Simulation summary

Within r²SCAN, rhombohedral V2CoNiSi2 (R-3m, no. 166) is found to have a lattice constant a of 3.867 Å, a lattice constant c of 18.83 Å, a density of 5.632 g/cm³, a mean distance to the nearest neighbour of 2.332 Å and a shortest distance between two atoms of 2.303 Å. monoclinic La2YSnN (P2/m, no. 10) was studied in r²SCAN, where its density of states within about 0.4 eV of the Fermi level equals 0.706 states/eV per atom. Within LDA, a (010)-oriented monoclinic Pb4SnS5 surface (C2/m, no. 12) (d_slab = 4.1 Å) is found to have an ionization energy of 4.97 eV. Within optB88-vdW, the Sn_Mn defect in beta-NiMn (1 of 16 replaced) is found to have a density of states within about 0.4 eV of the Fermi level of 0.797 states/eV per atom, a spin polarisation near the Fermi level of -43.56 % and a largest spin moment on one atom of 3.505 μB. Within HSE, the La_Y defect in rhombohedral Y6MoO12 (R-3, no. 148) (1 of 12 replaced) is found to have a lattice constant a of 9.770 Å, a lattice constant c of 9.363 Å, a mean distance from the doped site to its 7 nearest neighbours of 2.442 Å and a change in volume per atom of 1.588 %. The Sb_Cd defect in tetragonal ordered Mg0.5Cd0.25Zn0.25Te (I-42m, no. 121) (1 of 4 replaced) was studied in revTPSS (remark: doubtful), where its net spin moment of the cell equals 0.487 μB and its largest spin moment on one atom equals 0.127 μB. Within HSE, the Sn_C defect in orthorhombic Si2CN4 (Aea2, no. 41) (1 of 4 replaced) is found to have a calculated widest gap near the Fermi level of 3.283 eV and a calculated gap between filled and empty levels of 3.283 eV. Within OFR2, Hf substituting for Mo in A15 Mo3Si (Pm-3n) (4.17% Hf) is found to have a density of states within about 0.4 eV of the Fermi level of 0.470 states/eV per atom. Mo2TiSe3Te3 (Cm) was studied in LDA (remark: doubtful: it includes the strain energy of another functional's geometry), where its formation energy equals -0.57 eV per atom. Within optPBE-vdW, the Au_Cu defect in stannite Cu2HgSnSe4 (I-42m, no. 121) (1 of 8 replaced) (remark: doubtful: it includes the strain energy of another functional's geometry) is found to have a substitution energy of 0.68 eV. monoclinic Cu2ZrSe3 (P2_1/m, no. 11) was studied in r²SCAN+D3(BJ), where its mean distance from Zr to its 10 nearest neighbours equals 2.806 Å. Within r²SCAN, the (101) surface of Ti3Ru2 (P4/mmm) (6.0 Å film) is found to have a density of states within about 0.2 eV of the Fermi level of 0.843 states/eV per atom. Within r²SCAN, Br substituting for S (next to 3 Nb) in NbPtS4 (P-3m1) (1 in 16) (remark: doubtful: it includes the strain energy of another functional's geometry) is found to have a substitution energy of -0.41 eV. The V_Mg^0 defect (site 1 of 2) in rhombohedral Mg2GeO4 (R-3, no. 148) (supercell of 42 atoms) was studied in GGA-PBEsol, where its calculated widest gap near the Fermi level equals 3.039 eV and its calculated gap between filled and empty levels equals 0.000 eV. Experimentally, Mg2GeO4 (spinel, Fd-3m) has an optical gap of 5.1 eV (film, spectroscopic ellipsometry). Within GW (G₀W₀@r²SCAN), triclinic Ag3AsO4 (P-1, no. 2) is found to have a calculated widest gap near the Fermi level of 1.314 eV and a calculated gap between filled and empty levels of 1.314 eV. In experiments on Ag3AsO4 (P-43n), the band gap is 1.55 eV (powder, diffuse reflectance). orthorhombic CoCuInBi (Pmc2_1, no. 26) was studied in GGA-PBEsol, where its density of states within about 0.2 eV of the Fermi level equals 0.735 states/eV per atom.